Within r2SCAN, rhombohedral Ba7Zr(BO3)6 (space group R-3) (300 K) is found to have a frequency below which phonons contribute 50% of κ_L in 100 nm grains of 39 cm^-1 and a frequency below which phonons contribute 90% of κ_L in 100 nm grains of 196 cm^-1.

luzonite-type InGa3N4 was studied in r2SCAN, where its maximum thickness-shear electromechanical coupling coefficient k² equals 1.5 %, its maximum clamped-film piezoelectric constant e_31,f equals 0.44 C m⁻² and its maximum energy harvesting figure of merit equals 2.0 GPa.

Within r2SCAN with spin–orbit coupling, mobile holes (h⁺) in triclinic Ba3SrCa2W2O12 (space group P1) is found to have a Seebeck coefficient S at T = 600 K and doping concentration 1e+18 cm⁻³ of 823 μV K⁻¹, a Seebeck coefficient S at T = 600 K and doping concentration 1e+19 cm⁻³ of 625 μV K⁻¹, a Seebeck coefficient S at T = 600 K and doping concentration 1e+20 cm⁻³ of 426 μV K⁻¹ and a Seebeck coefficient S at T = 600 K and doping concentration 1e+21 cm⁻³ of 228 μV K⁻¹.

Electron carriers in triclinic RuP3 (space group P-1) was studied in r2SCAN with spin–orbit coupling (remark: The undoped crystal's own electrons and holes change the coefficient by 10 μV/K or more up to 10¹⁸ per cm³ at 900 K, and the second set's often at heavier doping and lower temperature too. Those values hang on the gap, and on giving electrons and holes the same relaxation time. r2SCAN usually makes a gap too narrow. HSE06 gives these bands a gap of 1.91 eV), where its Seebeck coefficient S at T = 600 K and doping concentration 1e+18 cm⁻³ equals -644 μV K⁻¹, its Seebeck coefficient S at T = 600 K and doping concentration 1e+19 cm⁻³ equals -447 μV K⁻¹, its Seebeck coefficient S at T = 600 K and doping concentration 1e+20 cm⁻³ equals -255 μV K⁻¹ and its Seebeck coefficient S at T = 600 K and doping concentration 1e+21 cm⁻³ equals -97 μV K⁻¹.

hexagonal WMo3Se8 (space group P-6m2) (600 K) was studied in r2SCAN+rVV10, where its lattice contribution to the thermal conductivity equals 17 W/m-K, its phonon thermal conductivity of the isotopically pure crystal equals 18 W/m-K, its polycrystalline lattice thermal conductivity (100 nm grain size) equals 9.8 W/m-K, its lattice thermal diffusivity α_L equals 8.7 mm²/s, its C_V equals 1.96 MJ/(m³ K) and its heat-capacity-weighted phonon–phonon linewidth in per cent of frequency equals 0.61.

Within r2SCAN with spin–orbit coupling, WAlB MAB phase (remark: The undoped crystal's own electrons and holes change the coefficient by 10 μV/K or more up to 10²¹ per cm³ at 300 K, up to 10²¹ at 600 K and up to 10²¹ at 900 K, and the second set's often at heavier doping and lower temperature too. Those values, of which some even have their sign reversed, hang on the overlap, and on giving electrons and holes the same relaxation time. r2SCAN can close a real gap. HSE06 gives these bands no gap) is found to have an undoped conductivity σ along lattice vector c divided by scattering time τ at 300 K of 190 ×10¹⁸ per Ω m s, an undoped conductivity σ along lattice vector c divided by scattering time τ at 600 K of 200 ×10¹⁸ per Ω m s and an undoped conductivity σ along lattice vector c divided by scattering time τ at 900 K of 200 ×10¹⁸ per Ω m s.

cubic GdPt3 (space group Pm-3m) was studied in PBEsol, where its room-temperature resistivity equals 14 micro-ohm cm.

BiGa2Se4 (space group P4/nnc) (at 300 K) was studied in r2SCAN+rVV10, where its median group speed of heat-carrying modes in the direction of best heat conduction equals 1.5 km s⁻¹ and its median τ of heat-carrying phonons along the κ_max direction equals 27 ps.

monoclinic ZnAl4O7 (space group C2/c) (300 K) was studied in r2SCAN, where its phonon frequency below which 50% of the heat is carried equals 65 cm^-1 and its phonon frequency below which 90% of the heat is carried equals 369 cm^-1.

Within r2SCAN+U, rhombohedral MgMn2(BO3)2 (space group R-3) (300 K) is found to have a median phonon mean free path for heat conduction of 21 nm, a median group speed of heat-conducting phonon modes of 4.3 km s⁻¹ and a median phonon lifetime (heat-carrying modes) of 4.6 ps.

Within r2SCAN with spin–orbit coupling, electron carriers in tetragonal Ba6Hf5S16 (space group I4/mmm) (remark: The undoped crystal's own electrons and holes change the coefficient by 10 μV/K or more up to 10¹⁸ per cm³ at 900 K, and the second set's often at heavier doping and lower temperature too. Those values hang on the gap, and on giving electrons and holes the same relaxation time. r2SCAN usually makes a gap too narrow. HSE06 gives these bands a gap of 1.32 eV) is found to have a Seebeck coefficient S at T = 300 K and doping concentration 1e+18 cm⁻³ of -402 μV K⁻¹, a Seebeck coefficient S at T = 300 K and doping concentration 1e+19 cm⁻³ of -206 μV K⁻¹ and a Seebeck coefficient S at T = 300 K and doping concentration 1e+20 cm⁻³ of -51 μV K⁻¹.

Within r2SCAN+rVV10 and r2SCAN, MgHgSe2 (space group Pmn21) is found to have a single-crystal elastic constant C44 of 21.6 GPa, a single-crystal elastic constant C55 of 22.2 GPa and a single-crystal elastic constant C66 of 7.9 GPa.

Within r2SCAN, orthorhombic K3Pt2O4 (space group Cmcm) is found to have a V/N of 18 Å^3/atom. When it is measured, the volume is 18.21 Å³/atom (diffraction).

Within PBEsol with spin–orbit coupling, tetragonal LaIrP (space group I41md) is found to have a plasma frequency along the a axis of 3.0 eV and a c-axis plasma frequency of 2.6 eV.

Within r2SCAN, triclinic In4Sn3O12 (space group P1) is found to have an rms displacement of O along the a axis at 298 K of 0.080 Å, an rms displacement of O along the b axis at 298 K of 0.084 Å and a 298 K rms displacement ⟨u_c²⟩^(1/2) of oxygen atoms of 0.084 Å.

Within r2SCAN and r2SCAN+rVV10, orthorhombic BaAgScTe2Se (space group Cmcm) (remark: has imaginary modes) is found to have an optical dielectric constant of 8.82, a refractive index n of 2.97, a birefringence magnitude of 0.247, a R (below E_g) of 0.246, a clamped-ion polarisability of 29.4 Å³ per formula unit and a maximum polar-mode LO frequency ω_LO of 237 cm^-1.

Within r2SCAN+rVV10, monoclinic AgBiSnS3 (space group P21/m) (remark: without LO-TO splitting) is found to have a highest phonon wavenumber at q = 0 (without LO–TO splitting) of 279 cm^-1.

rhombohedral RbErO2 (space group R-3m) (600 K) was studied in r2SCAN, where its intragranular κ_lat along the a axis (grain size 100 nm) equals 4.0 W/m-K, its b-axis κ_ph within one 100 nm crystallite equals 4.0 W/m-K and its intragranular κ_lat along the c axis (grain size 100 nm) equals 1.9 W/m-K.

Ruddlesden-Popper Ca2MnO4 (space group I41/acd) was studied in r2SCAN+U, where its average phonon frequency of the Ca atoms equals 211 cm^-1, its average phonon frequency of the Mn atoms equals 350 cm^-1 and its average phonon frequency of the O atoms equals 416 cm^-1.

rhombohedral CaYAsSe (space group R3m) was studied in r2SCAN+rVV10 and r2SCAN, where its wavenumber ν̃ of the most intense IR line equals 187 cm^-1, its integrated intensity of the strongest infrared absorption band equals 941 km/mol, its sum of IR intensities equals 1631 km/mol and its maximum polar-mode LO frequency ω_LO equals 265 cm^-1.

NdTaO4 (space group P2/c) was studied in r2SCAN, where its one-dimensional r.m.s. amplitude of vibration of neodymium atoms at 298 K equals 0.062 Å, its one-dimensional r.m.s. amplitude of vibration of tantalum atoms at 298 K equals 0.057 Å and its one-dimensional r.m.s. amplitude of vibration of oxygen atoms at 298 K equals 0.079 Å.

Holes in Sr2PdTiO6 (space group I4/m) was studied in r2SCAN with spin–orbit coupling (remark: The undoped crystal's own electrons and holes change the coefficient by 10 μV/K or more up to 10¹⁸ per cm³ at 600 K and up to 10¹⁹ at 900 K, and the second set's often at heavier doping and lower temperature too. Those values, of which some even have their sign reversed, hang on the gap, and on giving electrons and holes the same relaxation time. r2SCAN usually makes a gap too narrow. HSE06 gives these bands a gap of 2.27 eV), where its Seebeck coefficient S at T = 600 K and doping concentration 1e+18 cm⁻³ equals 823 μV K⁻¹, its Seebeck coefficient S at T = 600 K and doping concentration 1e+19 cm⁻³ equals 636 μV K⁻¹, its Seebeck coefficient S at T = 600 K and doping concentration 1e+20 cm⁻³ equals 438 μV K⁻¹ and its Seebeck coefficient S at T = 600 K and doping concentration 1e+21 cm⁻³ equals 245 μV K⁻¹.

Within r2SCAN, Ba2NbO3N (space group Cmcm) is found to have an energy above the convex hull of 0.0 meV/atom, a cohesive energy of 6.06 eV/atom and a crystal density of 6.23 g/cm³.

monoclinic Rb2WBr6 (space group C2/m) was studied in r2SCAN+U+rVV10, where its rms displacement of Rb along the a axis at 298 K equals 0.200 Å, its rms displacement of Rb along the b axis at 298 K equals 0.195 Å, its 298 K rms displacement ⟨u_c²⟩^(1/2) of rubidium atoms equals 0.196 Å, its rms displacement of W along the a axis at 298 K equals 0.138 Å, its rms displacement of W along the b axis at 298 K equals 0.135 Å and its 298 K rms displacement ⟨u_c²⟩^(1/2) of tungsten atoms equals 0.137 Å.